Au1 Cl1 Cs1 F1 in C2/m; HSE06; calculated direct band gap 4.82 eV; crystallographic density Dx 4.08 g/cm^3; energy above the lowest-energy combination of other phases 31 meV atom⁻¹
Al1 In3 P4 in Pm; HSE06; calculated direct band gap 1.95 eV; crystallographic density Dx 4.24 g/cm^3; energy above the lowest-energy combination of other phases 18 meV atom⁻¹ [experimental value: Al1 In3 P4 (alloy, P63mc): band gap = 2.05 eV (nanostructure, 300 K, cathodoluminescence)]
Ca2Mo3O8 in P63mc; r2SCAN+U; calculated direct band gap 2.26 eV
B2 K1 Li1 O4 in P2_1; HSE06; calculated direct band gap 5.61 eV; crystallographic density Dx 2.08 g/cm^3; energy above the lowest-energy combination of other phases 91 meV atom⁻¹
Mo1 Re2 Se4 in P-1; HSE06; calculated direct band gap 1.94 eV
Fe1 Ni1 O3 in P-1; r2SCAN+U; calculated direct band gap 0.66 eV
Al1 B1 S3 in P-1; HSEsol; calculated direct band gap 3.47 eV; crystallographic density Dx 2.27 g/cm^3; energy above the lowest-energy combination of other phases 113 meV atom⁻¹
Mg1 Na2 Te2 in P-3m1; HSE06; calculated direct band gap 2.37 eV
Cl1 Cs2 F5 In2 in I4mm; HSE06; calculated direct band gap 4.41 eV
Ga1 Li2 Na1 P2 in I-42d; HSE06; calculated direct band gap 2.24 eV
Be2 Cs1 Li1 O3 in Cm; HSE06; calculated direct band gap 4.63 eV
GdMn3V4O12 in Im-3; r2SCAN+U; calculated direct band gap 0.45 eV
ThHfN3 in Pbam; HSE06; calculated direct band gap 1.77 eV
zinc-blende CoO in F-43m; r2SCAN+U+rVV10; calculated direct band gap 1.53 eV
Ba2TmO3F in I4mm; HSE06 (remark: 4f levels left out); calculated direct band gap 5.06 eV
Mg4ReN5 in I4; HSE06; calculated direct band gap 2.34 eV
F6 Ga1 Li1 Rb2 in Fm-3m; HSE06; calculated direct band gap 8.85 eV
Cd2 Cs1 Cu1 Te3 in P222_1; HSE06; calculated direct band gap 2.38 eV
Cs1 H5 La1 Rh1 in P4/nmm; HSE06; calculated direct band gap 0.34 eV
Al1 Cr3 Se8 Zn2 in R-3m; r²SCAN; calculated direct band gap 1.36 eV
Li1 N2 Nb1 in R-3m; r²SCAN; calculated direct band gap 1.65 eV
RbCuMnI4 in I-4; r2SCAN+U; calculated direct band gap 2.72 eV
Mn2AlSbO6 in R3; HSE06; calculated direct band gap 3.29 eV
rock-salt BaO in Fm-3m; r2SCANh; calculated direct band gap 3.11 eV; crystallographic density Dx 6.01 g/cm^3; energy above the lowest-energy combination of other phases -520 meV atom⁻¹ [experimental value: smallest direct gap = 3.98 eV (NaCl type, single crystal, 2 K, direct gap at X point), density = 5.992 g/cm³ (cubic, single crystal, 298 K)]
dilithium sulfate in Cmcm; HSE06; calculated direct band gap 8.63 eV
Cs1 F6 K1 Pd2 in Fm-3m; r2SCAN+rVV10; calculated direct band gap 2.16 eV
K2 O3 S1 W1 in C2/m; HSE06; calculated direct band gap 4.74 eV; calculated band gap with SOC 4.69 eV; crystallographic density Dx 3.81 g/cm^3; energy above the lowest-energy combination of other phases -7 meV atom⁻¹
Tl2Au4S3 in Pmmn; HSE06; calculated direct band gap 1.76 eV; crystallographic density Dx 9.28 g/cm^3; energy above the lowest-energy combination of other phases -14 meV atom⁻¹
La3 Mn1 O3 P1 Te1 in P4/nmm; r²SCAN; calculated direct band gap 1.38 eV
Ba4 Bi2 O1 in I4mm; HSE06; calculated direct band gap 1.07 eV
Cd1 Cs2 Ge1 I6 in Amm2; HSE06; calculated direct band gap 1.92 eV
Ba1 Cl3 Li1 in R-3c; PBE0; calculated direct band gap 7.13 eV; crystallographic density Dx 3.47 g/cm^3